* zircon-type HfSiO4(110) slab, 4.7 Å film: HSE06@PBE calculated E_g^dir 5.787 eV
* CaMgTe2(11-20) slab (space group P3m1, No. 156), 9.5 Å film: AM05 calculated E_g^dir 2.599 eV
* Ga2AlP3(100) slab (space group I-4m2, No. 119), 7.7 Å film: RPBE calculated E_g^dir 1.889 eV
* ordered Mg0.25Cd0.5Zn0.25S(11-20) slab (space group P3m1, No. 156), 4.0 Å film: PBEsol calculated E_g^dir 2.775 eV
* SnO (space group Pmn21, No. 31), ultrathin sheet, 4 layers: HSEsol calculated E_g^dir 2.955 eV [experimental value: bulk SnO (P4/nmm): smallest direct gap 2.27 eV]
* rutile GeO2(110) slab, 12.5 Å film: r2SCAN calculated E_g^dir 2.291 eV [experimental value: bulk GeO2 (rutile, P42/mnm): band gap 4.68 eV]
* ZrO2(100) slab (space group P42/nmc, No. 137), 5.4 Å film: HSE06@PBE calculated E_g^dir 4.511 eV [experimental value: ZrO2 (tetragonal, P42/nmc): smallest direct gap 5.87 eV (film, nanostructure, 5 nm layers in Al2O3 nanolaminate, Al2O3 absorption subtracted, optical transmission and reflection)]
* 2H ε-GaSe, ultrathin sheet, 1 layer: rev-vdW-DF2 calculated E_g^dir 2.050 eV [experimental value: bulk GaSe (2H epsilon layered hexagonal, P-6m2): smallest direct gap 2.02 eV (300 K, optical absorption)]
* ordered Hf0.5Zr0.5O2 (space group Pmmn, No. 59): WC calculated E_g^dir 4.251 eV
* wurtzite AlN (space group P63mc), (10-10) surface, 8.1 Å film: HSE06@PBE calculated E_g^dir 3.845 eV [experimental value: bulk AlN (P63mc): band gap 5.9 eV]
* CaMoO4(001) slab (space group I41/a, No. 88), 5.5 Å film: HSE06 calculated E_g^dir 5.216 eV [experimental value: bulk CaMoO4 (tetragonal scheelite, I41/a): band gap 4.5 eV (single crystal, optical absorption)]
* Cs2PtBr6, slab model of the (110) surface, about 8 Å thick (on the ordered crystal's own axes), with F for the outermost Br: HSE06@PBE calculated E_g^dir 2.935 eV
* defect stannite ZnGa2S4: PBE calculated E_g^dir 2.072 eV
* ordered Sc0.75Ga0.25N(100) slab (space group I4/mmm, No. 139), 9.0 Å film: HSE06 calculated E_g^dir 2.061 eV
* orthorhombic GeSe, ultrathin sheet, 4 layers: HSE06@PBE calculated E_g^dir 1.334 eV [experimental value: GeSe (Pnma): smallest direct gap 1.52 eV (nanostructure, 4 layers, diffuse reflectance)]
* In2SeS (space group P-3m1), sheet, 2 layers: LDA calculated E_g^dir 1.068 eV
* ilmenite-type MgGeO3 (space group R-3), (10-11) surface, 8.2 Å film: PBEsol calculated E_g^dir 2.333 eV [experimental value: bulk MgGeO3 (Pbca): optical gap 5.68 eV (polycrystal, 295 K, diffuse reflectance)]
* corundum-type In2O3 (space group R-3c), (0001) surface, 9.8 Å film: WC calculated E_g^dir 1.329 eV [experimental value: bulk In2O3 (cubic bixbyite, Ia-3): band gap 2.9 eV]
* ordered Mg0.75Zn0.25O (space group R-3m, No. 166): PBEsol calculated E_g^dir 3.051 eV
* HfSn3Se8 (space group P-3m1, No. 164), ultrathin sheet, 1 layer: PBE+D3(BJ) calculated E_g^dir 0.318 eV
* Sb2Te3 (space group Pnma, No. 62), ultrathin sheet, 1 layer: HSE06@PBE calculated E_g^dir 1.202 eV
* YScAlN3 (space group P3m1, No. 156): PBEsol calculated E_g^dir 1.393 eV
* 4H-SiC(10-10) slab, 5.3 Å film, hydrogen-capped: HSE06@PBE calculated E_g^dir 4.215 eV [experimental value: bulk SiC (3C, F-43m): smallest direct gap 6.0 eV (298 K)]
* SnSe2(110) slab (space group I-42d, No. 122), 8.9 Å film: HSE06@PBE calculated E_g^dir 2.175 eV [experimental value: bulk SnSe2 (CdI2 type, P-3m1): smallest direct gap 1.62 eV (single crystal, 300 K, forbidden direct transitions, optical absorption edge)]